Computed values

We ran PBE on Zr3Fe2SiP2 (Cmcm) and found that its maximum site-projected spin moment is 0.020 μB.
When Ni2Zn2Ta2O9 (P-3c1) is calculated with PBE+U, the maximum site-projected spin moment is 1.790 μB.
We ran r²SCAN on NaLiV4O8 (P-1) and found that its maximum site-projected spin moment is 1.750 μB.
We ran PBE on NbV3O8 (C2/m) and found that its maximum site-projected spin moment is 1.040 μB.
When olivine cobalt(III) phosphate is calculated with r²SCAN, the maximum site-projected spin moment is 3.060 μB. As measured, it has an ordered moment of 3.1 μB (for Co, neutron powder diffraction).
We ran r²SCAN on K3CdFe2F9 (P4/mmm) and found that its maximum site-projected spin moment is 3.700 μB.
When Mn2PI (P-6m2) is calculated with HSEsol (remark: not the ground state), the maximum site-projected spin moment is 4.384 μB.
We ran PBE+U on KNaMn2F7 (Imma) and found that its maximum site-projected spin moment is 4.580 μB.